monoclinic CePO4 [P21/c] was studied in r2SCAN+U (remark: the magnetic order is undecided), where its maximum local moment m_max equals 0.95 Bohr magnetons, its volume magnetization μ0M equals 0.15 T and its energy change from FM to the most stable non-FM ordering equals 0.0 meV per magnetic atom.
triclinic NbLi8O6 [P-1] was studied in DFT-r2SCAN, where its modulus of rigidity (G) equals 67 GPa and its Young's modulus (Y) equals 166 GPa.
Hydrogen in an interstitial position (H_i) in cubic Laves phase Co2Nb was studied in DFT-r2SCAN, where its Eb of one added H atom equals -0.15 eV, its ΔV on adding one H atom equals 3.2 Å3, its Δμ_tot of the cell upon incorporation of a single H atom equals 0.52 Bohr magnetons and its net moment loss −ΔM on addition of one H atom equals -0.52 Bohr magnetons.
Within r2SCAN+rVV10, a (100)-oriented surface of cubic AsTe [Fm-3m] is found to have a workfunction of 4.42 eV.
Within DFT-r2SCAN, a (11-21)-oriented surface of hexagonal WTaHf3Si3N [P-6c2] is found to have a surface energy per unit area of 2.41 J m-2.
A (10-10)-oriented surface of trigonal ordered Ba2AgAsSe0.5S0.5 [P-3m1] was studied in r2SCAN+rVV10, where its surface energy per unit area equals 0.70 J m-2.
rhombohedral ordered Ni4Ga0.5Al0.5 [R-3m] was studied in DFT-r2SCAN, where its ρ_calc equals 8.60 g/cm3, its energy relative to the most stable decomposition products equals 13 meV/atom, its energy of cohesion equals 4.63 eV per atom and its total density of states (TDOS) at EF equals 0.73 per eV per atom.
Within DFT-HSE06, Hg4CdS5 [P3m1] is found to have a calculated smallest direct gap of 0.66 eV.
orthorhombic PbSrO3 [Pnma] was studied in DFT-HSE06, where its calculated smallest direct gap equals 1.38 eV and its calculated band gap including spin-orbit coupling equals 1.36 eV. When it is measured, the band gap is 1.76 eV (optical).
rhombohedral Al3Ga5SiO14 [R3] was studied in DFT-r2SCAN, where its cell volume per atom equals 9.8 Å^3/atom.
A (30-31)-oriented surface of hexagonal perovskite NiBaO3 (nonmagnetic calculation) was studied in r2SCAN+U (remark: may be polar), where its surface energy per unit area equals 1.09 J m-2.
Within GW (G₀W₀@r2SCAN), monoclinic Sc5Au3Ag2O10 [C2/m] (start: r²SCAN) is found to have a calculated energy gap of 3.50 eV.